{"compound": "scandium dioxide", "space_group": "C2/m", "system": "-2.4% biaxial strain in the (001) plane", "method": "DFT-HSE06", "a-axis length [angstrom]": 6.395, "lattice constant b [angstrom]": 3.283, "unit-cell parameter c [angstrom]": 5.878, "mass per unit volume [g cm⁻³]": 4.163, "mean nearest-neighbour (NN) spacing [angstrom]": 1.851, "distance from oxygen to the closest atom in its first coordination shell [angstrom]": 1.416}
{"compound": "ordered W0.75Mo0.25O3", "space_group": "I4mm", "system": "at 9 GPa", "method": "DFT-HSE06", "a-axis length [angstrom]": 7.394, "unit-cell parameter c [angstrom]": 7.741, "mass per unit volume [g cm⁻³]": 6.587, "mean nearest-neighbour (NN) spacing [angstrom]": 1.797, "distance from molybdenum to the closest atom in its first coordination shell [angstrom]": 1.703, "longest center-to-vertex distance in the Mo coordination polyhedron [angstrom]": 1.862}
{"compound": "Cu2SnTe3", "space_group": "Cc", "method": "DFT-r2SCAN", "a-axis length [angstrom]": 7.500, "lattice constant b [angstrom]": 12.97, "unit-cell parameter c [angstrom]": 7.516, "mass per unit volume [g cm⁻³]": 6.058, "mean nearest-neighbour (NN) spacing [angstrom]": 2.607, "lattice angle β of the conventional cell [°]": 109.5, "measured": "Cu2SnTe3 (cubic, F-43m): density = 6.28 g/cm³ (calculated from X-ray cell)"}
{"compound": "B2 TiPd", "method": "DFT-r2SCAN", "a-axis length [angstrom]": 3.157, "mass per unit volume [g cm⁻³]": 8.139, "mean nearest-neighbour (NN) spacing [angstrom]": 2.734, "distance from titanium to the closest atom in its first coordination shell [angstrom]": 2.734, "longest center-to-vertex distance in the Ti coordination polyhedron [angstrom]": 2.734, "measured": "a = 3.18 Å (diffraction)"}
{"compound": "monoclinic hafnium dioxide", "space_group": "P2_1/c", "method": "DFT-HSE06", "a-axis length [angstrom]": 5.097, "lattice constant b [angstrom]": 5.147, "unit-cell parameter c [angstrom]": 5.267, "mass per unit volume [g cm⁻³]": 10.26, "mean nearest-neighbour (NN) spacing [angstrom]": 2.065, "lattice angle β of the conventional cell [°]": 99.62, "measured": "a = 5.116, b = 5.172, c = 5.295 Å (on the paper's own axes), density = 10.108 g/cm³ (monoclinic, baddeleyite type, 298 K, X-ray density)"}
{"compound": "AgTeS2", "space_group": "Pmn21", "system": "at 2 GPa", "method": "DFT-r2SCAN", "a-axis length [angstrom]": 3.553, "lattice constant b [angstrom]": 7.435, "unit-cell parameter c [angstrom]": 7.089, "mass per unit volume [g cm⁻³]": 5.313, "mean nearest-neighbour (NN) spacing [angstrom]": 2.363, "distance from tellurium to the closest atom in its first coordination shell [angstrom]": 2.316}
{"compound": "PdAgCuO4", "space_group": "Imma", "system": "-0.5% biaxial strain in the (001) plane", "method": "DFT-r2SCAN", "a-axis length [angstrom]": 5.580, "lattice constant b [angstrom]": 6.146, "unit-cell parameter c [angstrom]": 9.631, "mass per unit volume [g cm⁻³]": 6.874, "mean nearest-neighbour (NN) spacing [angstrom]": 1.989, "distance from copper to the closest atom in its first coordination shell [angstrom]": 1.912}
{"compound": "ScPt6Zn", "space_group": "P4/mmm", "method": "DFT-r2SCAN", "a-axis length [angstrom]": 3.948, "unit-cell parameter c [angstrom]": 7.828, "mass per unit volume [g cm⁻³]": 17.44, "mean nearest-neighbour (NN) spacing [angstrom]": 2.760}
{"compound": "HfSn4S4Se6", "space_group": "P3m1", "method": "r²SCAN+D3(BJ)", "a-axis length [angstrom]": 3.747, "unit-cell parameter c [angstrom]": 30.55, "mass per unit volume [g cm⁻³]": 5.612, "mean nearest-neighbour (NN) spacing [angstrom]": 2.639, "distance from selenium to the closest atom in its first coordination shell [angstrom]": 2.676, "longest center-to-vertex distance in the Se coordination polyhedron [angstrom]": 2.690}
{"compound": "tellurium disulfide", "space_group": "P2_12_12_1", "method": "r²SCAN+D3(BJ)", "a-axis length [angstrom]": 5.356, "lattice constant b [angstrom]": 6.277, "unit-cell parameter c [angstrom]": 9.924, "mass per unit volume [g cm⁻³]": 3.817, "mean nearest-neighbour (NN) spacing [angstrom]": 2.345, "shortest interatomic distance involving Te [angstrom]": 2.281}
{"compound": "C6F4I2", "space_group": "P21/c", "system": "+2% biaxial strain in the (001) plane", "method": "HSE06+D3", "a-axis length [angstrom]": 8.309, "lattice constant b [angstrom]": 6.180, "unit-cell parameter c [angstrom]": 9.007, "mass per unit volume [g cm⁻³]": 2.950, "mean nearest-neighbour (NN) spacing [angstrom]": 1.466, "distance from fluorine to the closest atom in its first coordination shell [angstrom]": 1.336, "measured": "C6F4I2 (P21/c): a = 6.219, b = 11.617, c = 5.788 Å (180 K, X-ray diffraction, on the paper's own axes)"}
{"compound": "MnN2Se2", "space_group": "P-3m1", "system": "-1.5% biaxial strain in the (0001) plane", "method": "r²SCAN+rVV10", "a-axis length [angstrom]": 3.479, "unit-cell parameter c [angstrom]": 9.968, "mass per unit volume [g cm⁻³]": 3.830, "mean nearest-neighbour (NN) spacing [angstrom]": 1.923, "distance from nitrogen to the closest atom in its first coordination shell [angstrom]": 1.108, "longest center-to-vertex distance in the N coordination polyhedron [angstrom]": 1.108}
{"compound": "TiCo4Pt", "space_group": "F-43m", "system": "-1.5% biaxial strain in the (111) plane", "method": "DFT-PBEsol", "a-axis length [angstrom]": 6.548, "mass per unit volume [g cm⁻³]": 11.33, "mean nearest-neighbour (NN) spacing [angstrom]": 2.427, "distance from cobalt to the closest atom in its first coordination shell [angstrom]": 2.286, "longest center-to-vertex distance in the Co coordination polyhedron [angstrom]": 2.352, "strain component in the direction normal to (111) [%]": 1.462}
{"compound": "tetragonal CaTiO3", "space_group": "I4/mcm", "system": "-2.25% uniaxial strain along [001]", "method": "DFT-HSE06", "a-axis length [angstrom]": 5.400, "unit-cell parameter c [angstrom]": 7.580, "mass per unit volume [g cm⁻³]": 4.085, "mean nearest-neighbour (NN) spacing [angstrom]": 2.022, "distance from oxygen to the closest atom in its first coordination shell [angstrom]": 1.895, "longest center-to-vertex distance in the O coordination polyhedron [angstrom]": 1.952, "measured": "unstrained CaTiO3 (perovskite, Pnma): density = 4.01 g/cm³ (specific gravity); unstrained CaTiO3 (tetragonal, I4/mcm): a = 5.498, c = 7.783 Å (high-temperature phase, between 1498 and 1634 K)"}
{"compound": "Zr2GeC MAX phase", "space_group": "P6_3/mmc", "method": "DFT-r2SCAN", "a-axis length [angstrom]": 3.342, "unit-cell parameter c [angstrom]": 13.69, "mass per unit volume [g cm⁻³]": 6.696, "mean nearest-neighbour (NN) spacing [angstrom]": 2.456}
{"compound": "Ti6ZnSn", "space_group": "P4/mmm", "system": "-3% uniaxial strain along [001]", "method": "DFT-r2SCAN", "a-axis length [angstrom]": 4.114, "unit-cell parameter c [angstrom]": 15.97, "mass per unit volume [g cm⁻³]": 5.791, "mean nearest-neighbour (NN) spacing [angstrom]": 2.850, "distance from zinc to the closest atom in its first coordination shell [angstrom]": 2.809, "longest center-to-vertex distance in the Zn coordination polyhedron [angstrom]": 2.909}
{"compound": "ordered HfS0.5Te1.5", "space_group": "C2/m", "system": "+1% biaxial strain in the (100) plane", "method": "r²SCAN+D3(BJ)", "a-axis length [angstrom]": 17.52, "lattice constant b [angstrom]": 3.920, "unit-cell parameter c [angstrom]": 13.52, "mass per unit volume [g cm⁻³]": 6.987, "mean nearest-neighbour (NN) spacing [angstrom]": 2.698, "distance from hafnium to the closest atom in its first coordination shell [angstrom]": 2.529}
{"compound": "Y3Pd2In3", "space_group": "P-62m", "system": "-0.8% biaxial strain in the (0001) plane", "method": "DFT-r2SCAN", "a-axis length [angstrom]": 7.619, "unit-cell parameter c [angstrom]": 3.689, "mass per unit volume [g cm⁻³]": 7.378, "mean nearest-neighbour (NN) spacing [angstrom]": 2.959, "distance from yttrium to the closest atom in its first coordination shell [angstrom]": 2.939, "longest center-to-vertex distance in the Y coordination polyhedron [angstrom]": 2.939}
{"compound": "Cd3S2Te", "space_group": "P6_3mc", "method": "DFT-r2SCAN", "a-axis length [angstrom]": 4.320, "unit-cell parameter c [angstrom]": 21.16, "mass per unit volume [g cm⁻³]": 5.136, "mean nearest-neighbour (NN) spacing [angstrom]": 2.593}
{"compound": "Sr3Ge2O7", "space_group": "I4/mmm", "method": "DFT-HSE06", "a-axis length [angstrom]": 3.821, "unit-cell parameter c [angstrom]": 19.93, "mass per unit volume [g cm⁻³]": 5.935, "mean nearest-neighbour (NN) spacing [angstrom]": 2.066}
{"compound": "C7H6Cl4N2O2", "space_group": "Cc", "system": "at 4 GPa", "method": "HSE06+D3", "a-axis length [angstrom]": 5.247, "lattice constant b [angstrom]": 16.37, "unit-cell parameter c [angstrom]": 10.87, "mass per unit volume [g cm⁻³]": 2.077, "mean nearest-neighbour (NN) spacing [angstrom]": 1.262, "distance from carbon to the closest atom in its first coordination shell [angstrom]": 1.078}
{"compound": "Hf4TeSe3", "space_group": "C2", "system": "+0.8% biaxial strain in the (010) plane", "method": "DFT-r2SCAN", "a-axis length [angstrom]": 5.144, "lattice constant b [angstrom]": 12.41, "unit-cell parameter c [angstrom]": 5.142, "mass per unit volume [g cm⁻³]": 10.91, "mean nearest-neighbour (NN) spacing [angstrom]": 2.734, "distance from selenium to the closest atom in its first coordination shell [angstrom]": 2.712}
{"compound": "Zr4RuAlC2", "space_group": "P-6m2", "system": "at 4 GPa", "method": "DFT-r2SCAN", "a-axis length [angstrom]": 3.253, "unit-cell parameter c [angstrom]": 14.03, "mass per unit volume [g cm⁻³]": 6.678, "mean nearest-neighbour (NN) spacing [angstrom]": 2.434, "distance from ruthenium to the closest atom in its first coordination shell [angstrom]": 2.774, "longest center-to-vertex distance in the Ru coordination polyhedron [angstrom]": 2.774}
{"compound": "NaRhS2", "space_group": "R-3m", "method": "DFT-PBEsol", "a-axis length [angstrom]": 3.600, "unit-cell parameter c [angstrom]": 18.57, "mass per unit volume [g cm⁻³]": 4.543, "mean nearest-neighbour (NN) spacing [angstrom]": 2.493}